Hf2PtSe3Te3 (Cm), sheet, 1 layer; HSE12s (remark: doubtful: the cells may differ in a second way, such as a distortion that only some of them made, so their differences needn't come from the stated change); computed band gap 0.9 eV
ZrPd2O6 (#162), Ir(Pd) center, 1-in-6 replacement; mBEEF; total magnetization of the cell 1 μ_B; maximum local spin moment 0.634 μ_B
Co2PtNi2(10-11) surface (#166), 8.9 Å thick film; PBEsol; surface energy per unit area 2.4 J/m²
cubic BaSnO3; r2SCAN; bulk modulus B 158 GPa [lab value: bulk modulus 145.87 GPa (cubic, ceramic, 298 K, about 95% dense, derived from measured E and G)]
Ag2GaBO4 (I-4), Cd substituting for Ga, 1 in 5; PBEsol; substitutional energy 3.1 eV
BaNi2Ga2 (Cmcm); BEEF-vdW; density of states N(E) averaged over approximately EF ± 0.4 eV 0.641 states/eV per atom
GeSiN2O (#7), Cl(O) center (next to 1 Ge and 1 Si), 1-in-8 replacement; SevenNet-0+D3(BJ) (machine-learned potential); substitutional energy 2.6 eV
SrRhAs (#198); HISS; density of states N(E) averaged over approximately EF ± 0.4 eV 0.220 states/eV per atom
Ta2CN (#187); BEEF-vdW (remark: doubtful: it includes the strain energy of another functional's geometry); ΔEf -0.7 eV/atom
Mg5VRh6(010) surface (#65), 6.5 Å thick film; PET-MAD-S 1.6 (machine-learned potential); surface energy per unit area 1.7 J/m²
Mg2Y3Ag (P4/mmm), (110) surface, 10.4 Å film; r2SCAN+SOC (remark: doubtful: it includes the strain energy of another functional's geometry); surface energy per unit area 1.1 J/m²
Zr3Pd2Zn (#99); r2SCAN; density of states N(E) averaged over approximately EF ± 0.4 eV 0.761 states/eV per atom
Hf2WTiC4 (#160); PBEsol; density of states N(E) averaged over approximately EF ± 0.4 eV 0.258 states/eV per atom
K4H2ClBr (#10), neutral F(i) center, simulation box of 32 atoms; r2SCAN (remark: doubtful: the result may have an error that comes from the set-up or the analysis); maximum local spin moment 0.023 μ_B
Rh3CuAl4 (#47), neutral V(Cu) center, simulation box of 32 atoms; r2SCAN; mean radial shift ⟨Δr⟩ of the defect's first neighbours (negative if inward) -0.070 angstrom; maximum change in position of a host atom 0.094 angstrom
YScTe3 (P21/m), (010) surface, 6.3 Å film; HSE06; ionization potential (IP) 5.5 eV
ZrIr4Sn6(001) surface (#121), 4.8 Å thick film; SOGGA; density of states N(E) averaged over approximately EF ± 0.2 eV 0.645 states/eV per atom
Nb2Se (P4/nmm), sheet, 2 layers; r2SCAN; computed band gap 0.0 eV
Zn8S4Se3Te (Pmm2), neutral Zn vacancy (site 4 of 5), 32-atom cell; PBEsol (remark: doubtful); total magnetization of the cell 0.332 μ_B; maximum local spin moment 0.075 μ_B
TaV2Fe3 (#123); HSE06 (remark: doubtful: it includes the strain energy of another functional's geometry); ΔEf 0.4 eV/atom
La4PtSeTe2 (#74); PBEsol; volume 30 Å^3/atom
Y8GeAs4S3 (#166), neutral V(S) center, simulation box of 32 atoms; LDA; density of states N(E) averaged over approximately EF ± 0.4 eV 0.293 states/eV per atom
epsilon-Cu3Sn (#59); r2SCAN; lattice parameter along the a axis 4.287 angstrom; b 5.484 angstrom; unit-cell edge length c 4.787 angstrom; crystal density 9.129 g/cm3; mean NN distance 2.612 angstrom; mean nearest-neighbour (NN) distance of copper for a coordination number of 12 2.705 angstrom [lab value: a = 4.32, b = 5.49, c = 4.74 Å (diffraction, on the paper's own axes), density 8.9 g/cm³ (orthorhombic Cu3Ti type)]
MgZn2S2Te (#156); PBEsol; computed largest gap near EF 0.468 eV; computed energy separation between the highest filled and lowest empty states 0.468 eV